Simulation summary

With PBEsol, we obtain for SrZnP [C2/m] an atomic volume of 22.9 Å^3/atom.
With r2SCAN, we obtain for CaMn2P2 [P-3m1] (-0.75% uniaxial strain along [0001]) an atomic volume of 17.7 Å^3/atom.
Calculations on BiNb2O8Sb [Cm, #8] with PBEsol yield an atomic volume of 13.8 Å^3/atom.
With r2SCAN, we obtain for Mg2Y intermetallic [I4/mmm, #139] an atomic volume of 25.9 Å^3/atom. In experiments on Mg2Y (P63/mmc), the volume is 25.47 Å³/atom (diffraction).
Calculations on CdAg3 intermetallic [P-6m2, #187] with rSCAN yield an atomic volume of 18.0 Å^3/atom.
With vdW-DF-cx, we obtain for HgSc2SeTe3 [P1, #1] an atomic volume of 33.2 Å^3/atom.
Calculations on Mg5S4Se [I4/mmm, #139] with SG4 yield an atomic volume of 17.8 Å^3/atom.
Calculations on the mercury tin zinc selenide HgSn2ZnSe4 [C2/m, #12] with PBEsol yield an atomic volume of 23.3 Å^3/atom.
With PBEsol, we obtain for AgAu4HgSc2Si4 [Imm2, #44] an atomic volume of 17.4 Å^3/atom.
With r2SCAN, we obtain for Ca4GeO8Sr2 [I4/mmm, #139] an atomic volume of 14.9 Å^3/atom.
With GFN1-xTB (tight binding), we obtain for altaite (PbTe) (uniaxial strain ∥ [111]: +1.2%) an atomic volume of 30.2 Å^3/atom. Experimentally, unstrained PbTe (Fm-3m) has a volume of 33.61 Å³/atom (298 K, diffraction).
Calculations on MnPt5 intermetallic [Cmmm, #65] ((010) biaxial strain, ε = -1%) with HISS yield an atomic volume of 15.0 Å^3/atom.